Calculated properties

Calculations on Na4Sr(CN2)3 in Im-3m with HSE06, on the structure from r2SCAN yield a HSE06 electronic dielectric constant of 2.92.

With HSE06, on the structure from r2SCAN, we obtain for La₂InN₃ in Pnma, No. 62 a HSE06 electronic dielectric constant of 7.69.

Calculations on Li₂TiS₃ in P-1, No. 2 with HSE06, on the structure from r2SCAN yield a HSE06 electronic dielectric constant of 7.77.

Calculations on Ca₃MgGeN₄ in Pnna, No. 52 with HSE06, on the structure from r2SCAN yield a HSE06 electronic dielectric constant of 4.93.

With HSE06, on the structure from r2SCAN+rVV10, we obtain for NaLi(N₃)₂ in Pnma, No. 62 a HSE06 electronic dielectric constant of 2.39.

Calculations on K3TaNb2B6O18 in Pc with HSE06, on the structure from r2SCAN yield a HSE06 electronic dielectric constant of 3.02.

With HSE06, on the structure from r2SCAN+rVV10, we obtain for zinc-blende GeSi in F-43m, No. 216 a HSE06 electronic dielectric constant of 12.26.

Calculations on RbV₃Mo₂O₁₄ in Cm, No. 8 with HSE06, on the structure from r2SCAN yield a HSE06 electronic dielectric constant of 3.78.

With HSE06, on the structure from r2SCAN+U, we obtain for Nb₂VO₄ in Pnnm, No. 58 a HSE06 electronic dielectric constant of 9.41.

Calculations on La2Ti4O11 in P31c with HSE06, on the structure from r2SCAN yield a HSE06 electronic dielectric constant of 5.57.

With HSE06, on the structure from r2SCAN, we obtain for Zn₂TiGeN₄ in Pc, No. 7 a HSE06 electronic dielectric constant of 5.86.

With HSE06, on the structure from r2SCAN, we obtain for GdAgTi₂O₆ in Pmc2₁, No. 26 a HSE06 electronic dielectric constant of 5.39.

Calculations on ZnTeO3 in Pnma with HSE06, on the structure from r2SCAN yield a HSE06 electronic dielectric constant of 4.64.

With HSE06, on the structure from r2SCAN, we obtain for SrHf(BO₃)₂ in R-3, No. 148 a HSE06 electronic dielectric constant of 3.01.

Calculations on YTiO₃ in P2₁, No. 4 with HSE06, on the structure from r2SCAN+U yield a HSE06 electronic dielectric constant of 5.98. Measurements on YTiO3 (Pnma) find an electronic permittivity of 4.1 (along a, 25 K, far-infrared ellipsometry).

With HSE06, on the structure from r2SCAN+rVV10, we obtain for MoO₃-II a HSE06 electronic dielectric constant of 4.68. Experiment gives MoO3 (Pnma) an electronic permittivity of 5.31.

Calculations on VWO4 in P-1 with HSE06, on the structure from r2SCAN+U yield a HSE06 electronic dielectric constant of 6.52.

With HSE06, on the structure from r2SCAN, we obtain for Gd₃BiMnTi₃O₁₄ in R-3m, No. 166 a HSE06 electronic dielectric constant of 5.69.

With HSE06, on the structure from r2SCAN, we obtain for Ti₂SnO₆ in C2/c, No. 15 a HSE06 electronic dielectric constant of 4.95.

With HSE06, on the structure from r2SCAN+rVV10, we obtain for Sc2Zr8Ir9AuSb10 in Cm a HSE06 electronic dielectric constant of 13.94.

Calculations on PtSnSe in Pca2₁, No. 29 with HSE06, on the structure from r2SCAN+rVV10 yield a HSE06 electronic dielectric constant of 18.48.